First-principles data

PBEsol gives cadmium diarsenide [I4₁22] (under biaxial strain of -3% in the (110) plane) (remark: without LO-TO splitting) an ω_max(Γ) of 261 cm-1.
PBEsol gives TaWSi2 [Amm2] (remark: without LO-TO splitting) an ω_max(Γ) of 469 cm-1.
MACE-MPA-0 (machine-learned potential) predicts that NbW₃ [P4/mmm] (remark: without LO-TO splitting) has an ω_max(Γ) of 249 cm-1.
PBEsol gives YNi₂Ga₄ [I4/mmm] (remark: without LO-TO splitting) an ω_max(Γ) of 266 cm-1.
PBEsol gives zirconium(IV) sulfide [Fd3̄m] (remark: without LO-TO splitting) an ω_max(Γ) of 328 cm-1. In experiments on ZrS2 (1T trigonal (phase I), P-3m1), the highest zone-centre phonon is 332.7 cm⁻¹ (powder, Raman scattering).
PBEsol gives KSiO₂H [Cmcm] (remark: without LO-TO splitting) an ω_max(Γ) of 2102 cm-1.
PBEsol predicts that MgBeHg2Te4 [I-42m] (remark: without LO-TO splitting) has an ω_max(Γ) of 421 cm-1.
PBEsol predicts that GeSi₄C₅ [I4̄] (remark: without LO-TO splitting) has an ω_max(Γ) of 843 cm-1.
r²SCAN predicts that MoFe₂Rh [I4/mmm] (remark: doubtful; without LO-TO splitting) has an ω_max(Γ) of 257 cm-1.
PBEsol predicts that Mo₂IrRh [P4/mmm] (under biaxial strain of +1.6% in the (001) plane) (remark: without LO-TO splitting) has an ω_max(Γ) of 193 cm-1.
optB88-vdW gives Cu₂VS₄ [P4̄2m] (remark: without LO-TO splitting) an ω_max(Γ) of 457 cm-1.
r2SCAN+D3(BJ) gives Sr₂SI₂ [P3̄m1] (remark: without LO-TO splitting) an ω_max(Γ) of 222 cm-1.